With PBEsol, we obtain for ordered Sc0.5In0.5N [P4/mmm, #123] an a-axis lattice constant of 3.213 Å, a unit cell dimension c of 4.600 Å, a crystal density of 6.564 g/cm^3 and an average nearest-neighbor distance ⟨d_NN⟩ of 2.272 Å.

Calculations on MoSTe [R3m] with r²SCAN+rVV10 yield a theoretical direct gap E_g,dir of 1.424 eV.

Calculations on α-Ti3AlC2 with PBE yield a crystal density of 4.219 g/cm^3, an average nearest-neighbor distance ⟨d_NN⟩ of 2.235 Å, an a-axis lattice constant of 3.079 Å, a unit cell dimension c of 18.66 Å and a Ti-site bond distance averaged over the first neighbor shell of 2.137 Å. As measured, it has a density of 4.24 g/cm³ (ceramic) and a = 3.07, c = 18.58 Å (polycrystal).

With HSE06@PBE, we obtain for ordered GaP0.5As0.5 [P-4m2, #115] a theoretical direct gap E_g,dir of 1.968 eV. Experiment gives GaP0.5As0.5 (alloy, F-43m) a smallest direct gap of 2.04 eV (polycrystal, 1e+17 carriers per cm³, 300 K, electroreflectance).

With PET-MAD-S 1.6 (machine-learned potential), we obtain for 3C-SiC a ΔE relative to P63mc (form 1) of -3.00 meV/atom.

Calculations on filled skutterudite NaFe4Sb12 (biaxially strained by +3% in the (001) plane) with SevenNet-l3i5 (machine-learned potential) yield an E_strain of 18.07 meV/atom and a mean in-plane stress σ_∥ (positive = tensile) of 3.951 GPa.

Calculations on Ba4HfO6 [R-3c, #167] (biaxially strained by +0.5% in the (0001) plane) with PET-OMat-S+D3(BJ) (machine-learned potential) yield an E_strain of 0.451 meV/atom and a mean in-plane stress σ_∥ (positive = tensile) of 0.780 GPa.

Calculations on GeHf2O6 [C2, #5] with MACE-MPA-0+D3(BJ) (machine-learned potential) yield a minimum optical phonon frequency ω_min at the Γ point (imaginary modes negative) of 88.17 cm^-1.

With PBEsol, we obtain for TiMnGa2 [Cmmm, #65] a magnetic moment per atom of 0.55 μB/atom.

Calculations on ZrCl3 [P6_3/mcm, #193] (+0.75% uniaxial strain parallel to [1-100]) with LDA yield an E_strain of 0.147 meV/atom and a stress along the uniaxial loading direction (positive for tension) of 0.223 GPa.

Calculations on VFeC [P3m1, #156] (under 4 GPa pressure) with PBEsol yield a N(E) within ~0.2 eV of E_F of 1.027 states/eV per atom, a Fermi velocity averaged over the Fermi surface of 2.251 10⁵ m/s, a spin polarization near the Fermi level of -1.76 % and a maximum site-projected spin moment of 0.679 Bohr magnetons.

With SevenNet-l3i5 (machine-learned potential), we obtain for ordered Mg0.25Cd0.25Zn0.5O [Pm, #6] a modulus of rigidity (Hill average) of 33.93 GPa, a modulus of elasticity (Hill average) of 92.60 GPa, a Hill-averaged Poisson ratio of 0.365, a longitudinal wave speed c_L in a polycrystal of 5.578 km/s, a S-wave velocity of the polycrystalline material of 2.574 km/s and a Debye temperature from elastic constants of 363.1 K.

Calculations on HfMo2N3 [C2/m, #12] (C2/m ordered phase, 33% dissimilar pairs) with PBE yield an E_form of -0.74 eV per atom.

With PET-MAD-S 1.6 (machine-learned potential), we obtain for InBSF4 [F-43m] an E_form of -2.08 eV per atom.

Calculations on Pb2SSe [R-3m] with r2SCAN yield a V/N of 28.0 Å3/atom.

Calculations on AlTaO4 [Cmc2_1, #36] with MACE-MPA-0 (machine-learned potential) yield a V/N of 12.2 Å3/atom. When AlTaO4 (C2/m) is measured, the volume is 11.73 Å³/atom (diffraction).